Simulation summary

PBE+D3+SOC predicts that Ga4As3P in Cm, No. 8 (-3% biaxial strain in the (001) plane) has a computed energy gap of 0.70 eV. In experiments on Ga4As3P (alloy, F-43m), the band gap is 1.72 eV (film, photoluminescence).
r2SCAN meta-GGA predicts that SnKAs in P6_3mc, No. 186 has a mean atomic volume of 31.7 A^3/atom. Measurements on it find a volume of 31.13 Å³/atom (diffraction).
r2SCAN meta-GGA gives Sn3InAu in Cc, No. 9 a computed energy gap of 0.00 eV.
DFT (PBE) gives a freestanding sheet of Bi2Te2S a formation energy from the elements of -0.28 eV per atom.
DFT (PBE) gives a sheet of Tl3Ga3Se4Te2 a mean nearest-neighbour distance of 2.597 Å, a thickness t measured between outermost atomic centres of 5.529 Å, an a of 4.106 Å, a b-axis length of 21.40 Å and an average distance from the Tl site to its 4 nearest neighbors of 2.805 Å.
DFT (PBE) predicts that Rh in Fm-3m, No. 225 has a mass density of 12.16 g/cc, an a of 3.830 Å and an average distance from the Rh site to its 12 nearest neighbors of 2.708 Å. Experimentally, Rh (Fm-3m) has a density of 12.4 g/cm³ (fcc, 293 K) and a = 3.804 Å (cF4).
HSE06 hybrid DFT predicts that MgSnO2 in P4mm, No. 99 has a computed minimum vertical band gap of 2.862 eV.
SevenNet-l3i5 (machine-learned potential) predicts that TaSbO5 in I4mm, No. 107 has a wavenumber of the lowest-lying optical phonon at the Brillouin zone centre (negative if imaginary) of -135.1 1/cm.
DFT-LDA gives Ge2SbAsTe5 in P3m1, No. 156 (-0.75% biaxial strain in the (0001) plane) a computed minimum vertical band gap of 0.294 eV.
rev-vdW-DF2 gives W2Nb2Se5Te3 in P3m1, No. 156 (+1% biaxial strain in the (0001) plane) an a of 3.496 Å, a cell length c of 26.48 Å, a mass density of 7.886 g/cc, a mean nearest-neighbour distance of 2.633 Å, a minimum first-shell distance around W of 2.571 Å and a maximum distance from W to its first-shell neighbors of 2.744 Å.
AM05 predicts that CuNaCl2 in P4/mmm, No. 123 has a mean atomic volume of 18.6 A^3/atom.
SevenNet-l3i5 (machine-learned potential) gives MnNiP2 in P-3m1 a compression modulus of 161 GPa.